Calculated properties

Q: What does PBE give for the (0001) surface of dhcp La (P63/mmc) (6.1 Å film)?
A: The work function Φ is 3.2 eV.
Experimentally, La (P63/mmc) has a work function of 3.5 eV (photoelectric measurement).

Q: What does PBEsol give for the (11-20) face of Ti$_2$InC MAX phase (6.2 Å slab)?
A: The work function Φ is 3.6 eV.

Q: What does r2SCAN give for the (11-20) face of TiTaNbC$_3$ (P3m1, No. 156) (9.3 Å slab)?
A: The work function Φ is 3.8 eV.

Q: What does r2SCAN give for the (0001) surface of TaW3 (R-3m) (4.6 Å film)?
A: The work function Φ is 3.8 eV.

Q: What does r2SCAN give for the (100) face of WMoSi$_4$ (Cmmm, No. 65) (9.0 Å slab)?
A: The work function Φ is 4.2 eV.

Q: What does PBEsol give for a (110) slab of CoAl (roughly 8 angstroms thick)?
A: The work function Φ is 5.0 eV.

Task: estimate the r2SCAN+D3(BJ)-ATM result for the (11-20) face of Ti$_2$CN (R-3m, No. 166) (7.5 Å slab).
Answer: work function Φ 3.6 eV

Task: estimate the PBE result for the (111) face of PdSe$_2$ (Pa-3, No. 205) (10.9 Å slab).
Answer: work function Φ 5.4 eV
Measurements on PdSe2 (puckered pentagonal layered, Pbca) find a work function of 4.88 eV (film, 20 layers, Kelvin probe force microscopy).

Q: What does LDA give for the (110) face of MgIn (P4/mmm, No. 123) (18.3 Å slab)?
A: The work function Φ is 4.2 eV.

Task: estimate the PBEsol+U result for the (11-20) face of PdCoO$_2$ delafossite (5.7 Å slab).
Answer: work function Φ 5.1 eV
Experimentally, PdCoO2 (R-3m) has a work function of 7.8 eV (single crystal, (0001) face, scanning tunnelling microscopy).

Q: What does PBEsol give for a neutral Se-on-Te antisite (Se$_{Te}$) (site 1 of 2) in a sheet of Hf$_4$SeS$_3$Te$_4$ (cell size N$_{atoms}$ = 36)?
A: The work function Φ is 4.8 eV.

Q: What does PBEsol give for the (110) face of AgCuAl$_2$ (P4mm, No. 99) (6.0 Å slab)?
A: The work function Φ is 4.5 eV.